Calculated properties

When AgI (P63mc) is measured, the highest zone-centre phonon is 112 cm⁻¹ (nanostructure, Raman scattering). LDA gives AgI (Fm-3m) (remark: without LO-TO splitting) a highest optical phonon frequency at Γ of 78 1/cm. PBEsol gives MoTaV2P4 (P-6m2) (ε_biax = -3% in the (0001) plane) a N(E) within ~0.4 eV of EF of 0.384 states/eV per atom. r²SCAN gives Ba2AuVO6 (I4/mmm) a maximum atom-resolved spin moment of 0.020 μB. LDA (VWN) gives ordered W0.5Mo0.5Si2 (Cmme) a N(E) within ~0.4 eV of EF of 0.119 states/eV per atom. LDA gives ordered AgGa1.75Al0.25 (Amm2) (remark: doubtful: it includes the strain energy of another functional's geometry) a formation enthalpy of 0.01 eV atom⁻¹. Measurements on MnTe (NiAs type, P63/mmc) at ambient pressure find an ordered moment of 5 μB (for Mn). HSEsol gives MnTe (P6_3/mmc) (external pressure of 4 GPa) a maximum atom-resolved spin moment of 4.170 μB. Experimentally, Mg0.5Zn0.5O (alloy, P63mc) has a band gap of 4.5 eV (film). r²SCAN gives ordered Mg0.5Zn0.5O (P-4m2) (-2.4% (110) biaxial strain, out-of-plane dimension fixed) a calculated min. direct gap of 2.634 eV. PBE predicts that Sn3PO4F3 (R3) has a formation enthalpy of -2.00 eV atom⁻¹. PET-OMat-S (machine-learned potential) gives rutile GeO2 (P42/mnm) (+2% biaxial strain in the (001) plane) a total energy per atom referenced to zero strain of 6.692 meV per atom and a ⟨σ∥⟩ (tension positive) of 5.157 GPa. HSEsol gives HgPt2Te3 (P-3m1) a calculated electronic band gap of 0.00 eV. AM05 predicts that FeCuK2H6 (P4/mmm) has a net spin moment of 0.20 μ_B/atom. rVV10 gives In4GaAlP6 (Cm) (-1.5% uniaxial strain along [100]) a harmonic mean of the directional hole effective masses of 0.179 m_e. PBEsol predicts that SnTiBa2O6 (P4/mmm) (remark: doubtful) has a harmonic mean of the directional hole effective masses of 1.154 m_e. MACE-MPA-0 (machine-learned potential) predicts that BiLiO3 (R-3c) (ε_biax = -1% in the (0001) plane) has a total energy per atom referenced to zero strain of 1.540 meV per atom and a ⟨σ∥⟩ (tension positive) of -1.987 GPa. LAK predicts that SnTiPb2O6 (Fm-3m) (remark: doubtful: it includes the strain energy of another functional's geometry) has a formation enthalpy of -2.19 eV atom⁻¹. PBEsol predicts that Al5PAs4 (I-4) has a volume of 22.4 Å^3/atom.